First-principles data

When ZrTiSi2 (P21/m) is calculated with r2SCAN+rVV10, the formation energy is -0.9 eV atom⁻¹.
We ran DFT (PBEsol) on chalcopyrite MgSiP2 and found that its mean atomic volume is 21 Å³/atom. As measured, MgSiP2 (I-42d) has a volume of 20.65 Å³/atom (diffraction).
We ran PBE+D3(BJ) on a freestanding sheet of tetragonal FeTe (number of layers: 1) and found that its cleavage energy is 0.6 J m⁻².
We ran DFT (PBEsol) on a chalcopyrite CuInSe2(110) slab (6.1 Å thin film) and found that its mean distance to the closest neighbouring atom is 2.405 Å, its geometric slab thickness excluding atomic radii is 4.508 Å and its shortest interatomic distance d_min is 2.328 Å.